{"formula": "Ga₅P₂AsBi₂", "sg": "C2, monoclinic", "xc": "PBE0", "volume [Å³/atom]": 25}
{"formula": "TiTaMnNi", "sg": "F-43m", "case": "+0.5% biaxial strain in the (001) plane", "xc": "r²SCAN+SOC", "volume [Å³/atom]": 14}
{"formula": "BaCa₃MgTe₅", "sg": "Cm, monoclinic", "xc": "PET-OMAD-S+D3(BJ) (machine-learned potential)", "volume [Å³/atom]": 30}
{"formula": "AgAu₂TeSe₃Br", "sg": "Cm, monoclinic", "xc": "GGA-PBEsol", "volume [Å³/atom]": 26}
{"formula": "diindium pentatelluride (In₂Te₅)", "sg": "I4/m, tetragonal", "xc": "GGA-PBEsol", "volume [Å³/atom]": 33, "experiment": "In2Te5 (C2/c): volume 35.19 Å³/atom (diffraction)"}
{"formula": "Ag₂ZnPbS₄", "sg": "I-4, tetragonal", "xc": "AM05", "volume [Å³/atom]": 23}
{"formula": "silver thioarsenate (Ag₃AsS₄)", "sg": "Pmn2₁, orthorhombic", "xc": "HSE", "volume [Å³/atom]": 23, "experiment": "volume 22.33 Å³/atom (diffraction)"}
{"formula": "Sb4O2S2TeSe", "sg": "Cm", "case": "+2% uniaxial strain along [010]", "xc": "r²SCAN+D3(BJ)", "volume [Å³/atom]": 24}
{"formula": "CuIn₃As₂Se₂", "sg": "P-4m2, tetragonal", "xc": "r²SCAN", "volume [Å³/atom]": 27}
{"formula": "Br₄I₃Cl", "sg": "Imm2, orthorhombic", "xc": "r²SCAN+D3(BJ)", "remark": "doubtful: it relaxed to a cell whose proportions differ from the given one's by over 8%", "volume [Å³/atom]": 35}
{"formula": "ZrTa₂NbSi₂", "sg": "Cm, monoclinic", "xc": "r²SCAN+SOC", "volume [Å³/atom]": 17}
{"formula": "LiMgVO₄", "sg": "Cmcm, orthorhombic", "xc": "MS1", "volume [Å³/atom]": 11, "experiment": "volume 10.80 Å³/atom (293 K, diffraction)"}
{"formula": "hcp ruthenium", "case": "uniaxial strain ε = +3% along [11-20]", "xc": "HSE", "volume [Å³/atom]": 13, "experiment": "unstrained Ru (P63/mmc): volume 13.55 Å³/atom (diffraction)"}
{"formula": "gallium monochloride (GaCl)", "sg": "Cmcm, orthorhombic", "xc": "r²SCAN+D3(BJ)", "remark": "doubtful: it relaxed to a cell whose proportions differ from the given one's by over 8%", "volume [Å³/atom]": 25}
{"formula": "RhGa2In", "sg": "I-4m2", "xc": "HISS", "volume [Å³/atom]": 16}
{"formula": "TiZr₂", "sg": "I4/mmm, tetragonal", "xc": "r²SCAN+SOC", "volume [Å³/atom]": 22}
{"formula": "niobium monoxide (NbO)", "sg": "P-6m2, hexagonal", "xc": "HSE", "volume [Å³/atom]": 11, "experiment": "NbO (Pm-3m): volume 12.44 Å³/atom (diffraction)"}
{"formula": "ZrNb₄", "sg": "C2/m, monoclinic", "xc": "GGA-PBEsol", "volume [Å³/atom]": 18}
{"formula": "SnGeO₄", "sg": "P2/c, monoclinic", "xc": "GGA-PBEsol", "volume [Å³/atom]": 11}
{"formula": "In5AlGa2N8", "sg": "Cm", "xc": "HISS", "volume [Å³/atom]": 13}
{"formula": "Mg₂CdZnTe₄", "sg": "R3m, rhombohedral", "xc": "GGA-PBEsol", "volume [Å³/atom]": 25}
{"formula": "Y₄RuCo", "sg": "I422, tetragonal", "xc": "optB88-vdW", "volume [Å³/atom]": 24}
{"formula": "Hf₄RhIn", "sg": "P4/mmm, tetragonal", "xc": "MACE-MPA-0 (machine-learned potential)", "volume [Å³/atom]": 20}
{"formula": "Ag₂MnPbTe₄", "sg": "I-42m, tetragonal", "xc": "r²SCAN", "volume [Å³/atom]": 34}
{"formula": "K₃SeH", "sg": "Pm-3m, cubic", "xc": "LDA", "volume [Å³/atom]": 24}
{"formula": "Nb₂Ru₂CN₂", "sg": "Imm2, orthorhombic", "xc": "r²SCAN+SOC", "volume [Å³/atom]": 11}
{"formula": "sodium gallate (NaGaO₂)", "sg": "R-3m, rhombohedral", "xc": "r²SCAN", "volume [Å³/atom]": 10, "experiment": "NaGaO2 (Pna21): volume 13.12 Å³/atom (diffraction)"}
{"formula": "SrYB2O6", "sg": "R-3", "xc": "WC", "volume [Å³/atom]": 13}
{"formula": "Cs₂CaCd₂S₄", "sg": "C2/m, monoclinic", "xc": "BEEF-vdW", "volume [Å³/atom]": 31}
{"formula": "ZrAs₂O₆F₂", "sg": "P-3m1, trigonal", "xc": "r²SCAN+D3(BJ)", "volume [Å³/atom]": 15}
{"formula": "ZrTiGeSi3", "sg": "C2", "xc": "HISS", "volume [Å³/atom]": 15}
{"formula": "CsPOBrCl₃", "sg": "P1, triclinic", "xc": "r²SCAN", "volume [Å³/atom]": 29}